{"formula": "Fm-3m MgS(100) on R-3 Ba2BiSbO6(01-12)", "xc": "r2SCAN+rVV10", "work of separation [J/m²]": 0.94, "interface dipole [eV]": 0.59}
{"formula": "Sr2IrPdN", "sg": "P4/mmm", "xc": "r²SCAN", "quadrupole coupling size (Ir) [MHz]": 1246, "highest NQR line (Ir) [MHz]": 623}
{"formula": "BaAu2(SO4)4", "sg": "C2/m", "case": "T = 600 K", "xc": "r²SCAN", "frequency below which heat is carried in 100 nm grains (50%) [cm-1]": 59, "frequency below which heat is carried in 100 nm grains (90%) [cm-1]": 685}
{"formula": "Co4Rh5", "sg": "I4/mmm", "xc": "r2SCAN + SOC", "magnetic anisotropy constant [MJ/m³]": -0.89, "magnetic anisotropy energy [meV per magnetic atom]": -0.16}
{"formula": "Pd6Ag2Au", "sg": "Fmmm", "case": "197Au Mössbauer spectrum", "xc": "r²SCAN", "quadrupole splitting (Au) [mm/s]": -0.32, "field gradient Vzz (Au) [×10²¹ V/m²]": -2.94, "field gradient's asymmetry (Au)": 0.41}
{"formula": "ScVTe2O8", "sg": "P21/c", "case": "Mo_V defect, at the chemical potential limit most favorable to the defect", "xc": "r2SCAN+rVV10 with HSE06 band edges", "formation energy with Fermi level at valence band top (charge +1) [eV]": -2.28, "formation energy with Fermi level at valence band top (charge 0) [eV]": 0.81, "formation energy with Fermi level at valence band top (charge -1) [eV]": 4.43}
{"formula": "KSrVO4", "sg": "P212121", "case": "T = 600 K", "xc": "r²SCAN", "frequency below which heat is carried (90%) [cm-1]": 363}
{"formula": "TbBiI6", "sg": "C2", "xc": "HSE06", "remark": "4f levels left out", "calculated band gap with spin-orbit coupling [eV]": 2.47, "calculated least direct gap with spin-orbit coupling [eV]": 2.59}
{"formula": "CsK2OsO4", "sg": "I-4m2", "xc": "r²SCAN", "field gradient Vzz (Os) [×10²¹ V/m²]": 64.7, "field gradient's asymmetry (Os)": 0.39}
{"formula": "Bi3AsS6", "sg": "Cmc21", "xc": "HSE06 + SOC", "undoped Seebeck coefficient (600 K) [μV/K]": 11, "undoped Seebeck coefficient (900 K) [μV/K]": 28}
{"formula": "WIrPt", "sg": "Imm2", "xc": "r²SCAN", "field gradient's asymmetry (W)": 0.15, "field gradient Vzz (Ir) [×10²¹ V/m²]": 6.97, "field gradient's asymmetry (Ir)": 0.49, "quadrupole coupling size (Ir) [MHz]": 137, "highest NQR line (Ir) [MHz]": 71.4}
{"formula": "LaIr2Sb2", "sg": "P4/nmm", "xc": "r²SCAN", "bulk over shear modulus": 4.10}
{"formula": "GdMoN3", "sg": "C2/c", "xc": "r²SCAN", "rms displacement at 298 K (Gd, a) [Å]": 0.097, "rms displacement at 298 K (Gd, b) [Å]": 0.077, "rms displacement at 298 K (Gd, c) [Å]": 0.080, "rms displacement at 298 K (Mo, a) [Å]": 0.066, "rms displacement at 298 K (Mo, b) [Å]": 0.072, "rms displacement at 298 K (Mo, c) [Å]": 0.066}
{"formula": "Mg4In5Sn2", "sg": "P2/m", "xc": "r²SCAN", "energy above hull [meV/atom]": 64}
{"formula": "UFe5Si3", "sg": "P4/mmm", "xc": "r²SCAN", "mean Bader charge (U) [e]": 1.47, "mean Bader charge (Fe) [e]": 0.00, "mean Bader charge (Si) [e]": -0.48}
{"formula": "rhombohedral perovskite LaAlO3", "case": "Ca_La–H_i complex", "xc": "HSE06", "binding energy (positive if they attract) (Ca_La(0) + H_i(+1) → Ca_La–H_i(+1)) [eV]": 0.37, "binding energy (positive if they attract) (Ca_La(-1) + H_i(+1) → Ca_La–H_i(0)) [eV]": 0.46, "binding energy (positive if they attract) (Ca_La(-1) + H_i(-1) → Ca_La–H_i(-2)) [eV]": -0.08}
{"formula": "NiIrSn2", "sg": "Pmma", "case": "193Ir Mössbauer spectrum", "xc": "r²SCAN", "quadrupole splitting (Ir) [mm/s]": -5.61, "field gradient Vzz (Ir) [×10²¹ V/m²]": -36.3, "field gradient's asymmetry (Ir)": 0.10}
{"formula": "a-Se-Sb (29 at.% Sb, balance Se)", "xc": "r²SCAN", "static dielectric constant": 19.948}
{"formula": "Cu2GaAlTe4", "sg": "I-4", "measured": "Cu2GaAlTe4 (alloy, I-42d): band gap = 1.45 eV (nanostructure)", "xc": "GW (G₀W₀@r2SCAN)", "calculated band gap [eV]": 1.71}
{"formula": "Hf4Co2IrCu", "sg": "R-3m", "case": "193Ir Mössbauer spectrum", "xc": "r²SCAN", "quadrupole splitting (Ir) [mm/s]": -0.24, "field gradient Vzz (Ir) [×10²¹ V/m²]": -1.54, "field gradient's asymmetry (Ir)": 0.00}
{"formula": "Al3O3N", "sg": "R-3m", "case": "C_O defect", "xc": "r2SCAN with HSE06 band edges", "remark": "further charges may be stable", "transition level above valence band (+4/+3) [eV]": 0.56}
{"formula": "MgGa2SnAs4", "sg": "I-42m", "xc": "r2SCAN+rVV10", "rms displacement along one axis at 0 K (Mg) [Å]": 0.059, "rms displacement along one axis at 0 K (Ga) [Å]": 0.045, "rms displacement along one axis at 0 K (Sn) [Å]": 0.039, "rms displacement along one axis at 0 K (As) [Å]": 0.042}
{"formula": "Y3Mg3RhPt2", "sg": "P-62m", "xc": "r²SCAN", "field gradient Vzz (Pt) [×10²¹ V/m²]": 16.1, "field gradient's asymmetry (Pt)": 0.00}
{"formula": "PtOF2", "sg": "Pca21", "case": "F_O defect", "xc": "HSE06", "transition level above valence band (0/-1) [eV]": 1.89, "transition level below conduction band (0/-1) [eV]": 0.53}